{"formula": "BaCoIrCu", "sg": "No. 8", "xc": "PBEsol", "total magnetic moment per atom [Bohr magnetons per atom]": 0.32}
{"formula": "VO", "sg": "No. 129", "xc": "MACE-MPA-0 (machine-learned potential)", "remark": "doubtful: it relaxed to a cell whose proportions differ from the given one's by over 8%", "volume [Å3/atom]": 11.0, "expt.": "VO (Fm-3m): volume 8.57 Å³/atom (diffraction)"}
{"formula": "Mg2Cd3S5", "sg": "Imm2", "case": "+2% biaxial strain in the (100) plane", "xc": "PBEsol", "lowest optical-branch frequency at the BZ center (negative for an imaginary mode) [cm-1]": 43.30, "direction-averaged optical dielectric constant": 5.311, "directionally averaged long-wavelength refractive index": 2.305}
{"formula": "ZrTi2AgN", "sg": "P4/mmm", "xc": "r2SCAN", "unit cell dimension a [Å]": 4.154, "unit cell dimension c [Å]": 4.448, "crystallographic density D_x [g/cm3]": 6.681, "nearest-neighbor distance averaged over all atoms [Å]": 2.279, "average distance between Ag and its 12 nearest neighbours [Å]": 3.008}